Calculated properties

TiGeO4 (space group C2/m); PBEsol; median energy of the optical transitions: 6.722 eV
Ti5Co4Ag (space group P4/mmm); SevenNet-0 (machine-learned potential); shear modulus (Hill average): 24.40 GPa; Young's modulus (Hill average): 69.32 GPa; elastic constant C11: 159.8 GPa; elastic constant C12: 135.3 GPa; elastic constant C13: 137.5 GPa; elastic constant C33: 171.6 GPa
intermetallic Nb<sub>3</sub>Ru (space group Pm-3n); HSE06; volume: 16.8 Å³/atom
Ne (space group Im-3m); r2SCAN+D3(BJ) (remark: doubtful: two programs disagree under rVV10); hole mass (harmonic mean over directions): 5.627 m_e
intermetallic Ni<sub>5</sub>FeCo<sub>4</sub> (space group P4/mmm), at the lattice parameters of Mn<sub>5</sub>FeCo<sub>4</sub>; PBEsol; density of states within about 0.2 eV of the Fermi level: 1.773 states/eV per atom; spin polarisation near the Fermi level: -78.51 %; elastic constant C11: 111.9 GPa; elastic constant C12: 224.0 GPa; elastic constant C13: 226.5 GPa; elastic constant C33: 107.6 GPa
intermetallic MnRh (space group Pm-3m); optB88-vdW; net moment: 2.03 μB/atom
intermetallic TiNbCo<sub>2</sub>Cu (space group Pmc2<sub>1</sub>); PBEsol; calculated band gap: 0.00 eV
CsHgTlCl6 (space group P312), +2% uniaxial strain along [11-20]; PBEsol; mean electron mass: 0.85 m_e
ordered Cd<sub>0.5</sub>Mg<sub>0.5</sub>Se<sub>0.5</sub>Te<sub>0.5</sub> (space group Pmn2<sub>1</sub>), at the lattice parameters of HgMgSeTe; SCAN; hole mass (harmonic mean over directions): 0.485 m_e
potassium rubidium magnesium phosphide (K<sub>3</sub>RbMgP<sub>2</sub>) (space group R3m), at the lattice parameters of K<sub>3</sub>RbCdP<sub>2</sub>; PBEsol; calculated smallest direct gap: 0.668 eV
strontium hafnium sulfide (SrHfS<sub>3</sub>) (space group R-3); MACE-MPA-0 (machine-learned potential); bulk modulus: 55 GPa
intermetallic Ca<sub>2</sub>Co<sub>3</sub>Cd (space group R-3m), parallel spins; PBEsol; density of states within about 0.2 eV of the Fermi level: 0.731 states/eV per atom; spin polarisation near the Fermi level: -42.88 %; largest spin moment on one atom: 1.333 μB
iron aluminum nitride (Fe<sub>3</sub>AlN<sub>4</sub>) (space group R3m), biaxial ε<sub>∥</sub> = -1.2%, (0001) plane; PBEsol; calculated band gap: 0.00 eV
Pt2Co3In3 (space group P-62m); PBEsol; net moment: 0.48 μB/atom
WC-type NbN (space group P-6m2), +4.5% shear strain between [0001] and [11-20]; LDA; density of states within about 0.2 eV of the Fermi level: 0.137 states/eV per atom; energy relative to the unstrained cell: 16.16 meV/atom; shear stress: 10.87 GPa
PtTaS2Se2 (space group C2/m); PET-OMAD-S (machine-learned potential) (remark: doubtful: it includes the strain energy of another functional's geometry); energy of formation: -0.57 eV/atom
intermetallic Cu<sub>2</sub>Ga<sub>3</sub>Sn (space group Cmmm); PBEsol; volume: 16.4 Å³/atom
lanthanum platinum silicide (LaPtSi<sub>2</sub>) (space group Cmcm); r2SCAN (remark: doubtful: it includes the strain energy of another functional's geometry); energy of formation: -1.08 eV/atom
intermetallic LaMgBi<sub>2</sub> (space group I4/mmm); PBEsol; bulk modulus: 47 GPa
ordered Cd<sub>0.25</sub>Zn<sub>0.75</sub>Se (space group I-42m); MACE-MPA-0 (machine-learned potential); bulk modulus: 51 GPa
cobalt gallium selenide (Co<sub>2</sub>Ga<sub>2</sub>Se<sub>5</sub>) (space group P-3m1), external pressure of 4.5 GPa; r2SCAN+rVV10; volume: 19.1 Å³/atom
barium scandium selenide (Ba<sub>2</sub>ScSe<sub>4</sub>) (space group I4/mmm); TM (remark: doubtful: the average over energy may be far from the value at the Fermi level itself, and can even change the other way); density of states within about 0.2 eV of the Fermi level: 1.033 states/eV per atom
Ba2Pt2Pd2Sb3 (space group I-4m2); PET-MAD-S 1.6 (machine-learned potential); shear modulus (Hill average): 27.40 GPa; Young's modulus (Hill average): 73.79 GPa; elastic constant C11: 120.8 GPa; elastic constant C12: 43.57 GPa; elastic constant C13: 67.29 GPa; elastic constant C33: 131.7 GPa
ordered Rb<sub>1.5</sub>K<sub>0.5</sub>CuSb (space group Pm); HSE06; calculated band gap: 1.78 eV
ordered YAuSi<sub>0.25</sub>Ge<sub>0.75</sub> (space group Cm), biaxial ε<sub>∥</sub> = -1.2%, (010) plane; optB88-vdW; density of states within about 0.4 eV of the Fermi level: 0.411 states/eV per atom
magnesium bismuth oxide (MgBi<sub>2</sub>O<sub>6</sub>) (space group P-31m); PBEsol+D3(BJ); calculated smallest direct gap: 0.694 eV; vs measured: MgBi2O6 (trirutile, P42/mnm): band gap = 1.66 eV (powder, UV-Vis diffuse reflectance)
Sr3WO6 (space group C2/m), +2% biaxial strain in the (010) plane; MVS; mean electron mass: 1.00 m_e
lutetium scandium niobium oxide (Lu<sub>2</sub>ScNbO<sub>7</sub>) (space group Cmcm); PBEsol; hole mass (harmonic mean over directions): 3.639 m_e
Mn2CoPd9 (space group P4/mmm); r2SCAN; net moment: 1.13 μB/atom
CdGeTeO<sub>6</sub> (space group P-31m); HSE06; calculated band gap: 0.00 eV
IrMn2Al3 (space group P4/mmm); r2SCAN (remark: doubtful: it relaxed to a cell whose proportions differ from the given one's by over 8%); volume: 13.6 Å³/atom
ordered In<sub>0.4</sub>Ga<sub>0.6</sub>P (space group Imm2), biaxial ε<sub>∥</sub> = +0.8%, (100) plane; MACE-MPA-0 (machine-learned potential); energy relative to the unstrained cell: 1.342 meV/atom; mean in-plane stress, positive in tension: 1.154 GPa